Simulation summary

According to PBEsol+DMFT at 600 K with no U on the anions, FeTeO3 (Pnma, no. 62) (double counting: following, bands: pbesol, kelvin: 600, wavelength: 633) has a theoretical paramagnetic bandgap Eg in the dynamical mean-field theory optics calculation of 2.1 eV, a R(633 nm) from DMFT of 18 %, an α_DMFT(λ = 633 nm) of 0.0 per μm, an optical absorption edge of the insulator at α = 5 μm⁻¹ from dynamical mean-field theory of 3.0 eV and a DMFT solar absorptance of a 200 nm film of 13 %.

According to r²SCAN+U, Pt2VO6 (C2/m, no. 12) has a G of 76 GPa and a Young modulus of 202 GPa.

According to G0W0 with spin-orbit coupling, Ba2BiNbO6 (R-3) has a theoretical band gap of 3.1 eV. In the lab, Ba2BiNbO6 (double perovskite, R-3) shows a band gap of 2.8 eV (film, 300 K, UV-vis-NIR absorption).

At the r2SCAN meta-GGA level, WSb2O6 (P-1, no. 2) shows a magnetic moment per atom of 0.0 μB/atom.

According to r2SCAN meta-GGA, ScZrN2 (P4/mmm, no. 123) has an atomic volume of 12 Å³ per atom.

At the r2SCAN meta-GGA level, the (10-11) facet of Ru3OsSi4 (R3, no. 146) (remark: may be polar) shows a surface energy σ of 2.4 J m⁻².

At the HSE06 hybrid DFT level, BiSc3Se6 (C2/m, no. 12) shows a theoretical band gap of 2.3 eV.

According to BSE on r²SCAN, (OF2)(SF6) (Cm, no. 8) has an O K-edge XLD of 24.20 Mb and an energy of the first O K-edge peak below the conduction band minimum (BSE) of 9.3 eV.

At the r²SCAN+U+rVV10 level, Cu(BF4)F (P21/c, no. 14) shows a ρ_calc of 3.40 g/cc.

At the Meep, on r²SCAN with the gap of HSE06 level, CaZn2N2 (P-3m1, no. 164) shows a wire-grid polarisation extinction ratio for 193 nm light of 32.3 dB and a wire-grid polarizer transmittance at 193 nm of 27 %.

According to r2SCAN meta-GGA, Hf3WN6 (Ia-3) has a ρ_calc of 10.94 g/cc, a formation energy ΔEcp relative to the most competing phases of 36 meV atom⁻¹ and an E_coh of 7.02 eV per atom.

At the HSE06+D3 level, AuS3O9F3 (P21/c, no. 14) shows a heat of formation of -1.2 eV per atom.